Computed values

r²SCAN+U predicts that BeMo2O4 in #62 has a density of 5.81 g/cm3 and a decomposition energy (negative if stable) of -1 meV/atom.
r2SCAN predicts that IrPt3Si2(103) surface in #122 has a workfunction of 5.00 eV.
r2SCAN gives Dy4Mg7Ge6(31-4) surface in #12 a specific surface energy of 0.91 J/m2.
the study of a defect (r²SCAN, along one configuration coordinate) gives As on Se's site in MgBeSe2 in Pna21 a RT width of the acceptor PL band of 0.42 eV and a defect Huang-Rhys factor S of 12.3.
HSE06 predicts that PbHf2O6 in #60 has a theoretical band-gap energy of 3.67 eV.
r²SCAN+U predicts that NaLi3MoO5(010) surface in #2 has a specific surface energy of 0.51 J/m2.
r²SCAN+rVV10 predicts that ordered InSb0.5P0.5 in #122 has a B_0 of 57 GPa.
RPBE gives CuTe in #164 (face: (0 0 1)) (remark: on (0001)) an E_pzc from RPBE of 0.67 V and a C_dl (RPBE) of 13.5 μF/cm².
r²SCAN+rVV10 gives MoCu2Zn6Sn7As16 in #81 a B_0 of 67 GPa.
HSE06 predicts that SrMgSbF in #129 has a theoretical direct gap E_g^dir of 1.71 eV.
the study of doping limits (r²SCAN, against HSE06's band edges) predicts that HfZr3O8 in P-1 has a p-type pinning energy relative to the VBM of 1.01 eV.
r²SCAN+rVV10 predicts that ordered Mg0.75Zn0.25Te in #215 has a B_0 of 41 GPa.
r2SCAN predicts that ThGe(10-10) surface in #194 has a workfunction of 3.36 eV.
Measurements on WB2 (P6/mmm) find a volume of 8.03 Å³/atom (diffraction). r2SCAN predicts that ReB2-type WB2 in P63/mmc has an atomic volume of 9.5 Å3/atom.
r²SCAN+rVV10 predicts that CuI(101) surface in #62 has a specific surface energy of 0.22 J/m2.
the study of adsorption in HSE06+D4 (starting from r²SCAN+rVV10's structures) predicts that NiSe6I2(111) surface in #2 has an adsorption energy E_ads of CO calculated using HSE06 with the D4 dispersion correction of -0.16 eV.
r2SCAN predicts that ZrIrAl5 in #123 has an enthalpy of formation of -0.69 eV atom⁻¹.
r2SCAN gives Ca3Ni2GeSi3O15 in P-1 a maximum on-site magnetic moment of 1.12 μB, a μ_0M_s of 0.00 T and a lowest energy among non-FM spin configurations, referenced to FM of -14 meV per magnetic atom.
r²SCAN+rVV10 gives Ca9(HTe)(OH)17 in #160 an enthalpy of formation of -1.94 eV atom⁻¹.
r2SCAN predicts that V3W13SnAs in #99 has an atomic volume of 15.6 Å3/atom.
r2SCAN predicts that Fe3Pd5 in Cmmm has a density of 10.32 g/cm3, a decomposition energy (negative if stable) of 19 meV/atom, an energy of cohesion of 4.45 eV atom⁻¹ and a Fermi-level density of states of 0.61 per eV per atom.
r2SCAN predicts that Ta2Os5GeB2(311) surface in #127 has a specific surface energy of 2.87 J/m2.
r2SCAN gives NaCd2Ta2N5 in #36 a B_0 of 108 GPa.
HSEsol gives BaSr(CN2)2 in R-3m a theoretical band-gap energy of 4.16 eV.
HSE06 predicts that half-Heusler NbIrGe in #216 has a total magnetic moment per atom of 0.00 μ_B/atom.
a fit to the RPA's screening (on r²SCAN's bands) predicts that LiCuAl2S4 in #7 has a screening wavenumber of 1.25 Å⁻¹.
r²SCAN+rVV10 gives In2Ga7AlAs10 in #1 a shear modulus G of 42 GPa and a modulus of elasticity in tension of 105 GPa.
HSE06 predicts that MgBe2Te2Se in #156 has a theoretical band-gap energy of 3.09 eV.
r2SCAN predicts that Hf11Au6N6(001) surface in #59 has a workfunction of 4.07 eV.
In the lab, Ca5Mg4V6O24 (Ia-3d) shows an optical gap of 2.59 eV (powder, undoped, UV-vis diffuse reflectance). HSE06 gives Ca5Mg4V6O24 in #70 a theoretical direct gap E_g^dir of 4.95 eV, a density of 3.43 g/cm3 and a decomposition energy (negative if stable) of -21 meV/atom.
r²SCAN+rVV10 predicts that OsAlSb(310) surface in #64 has a workfunction of 4.39 eV.
r2SCAN predicts that Yb4Ta6C9 in #10 has a total magnetic moment per atom of 0.00 μ_B/atom.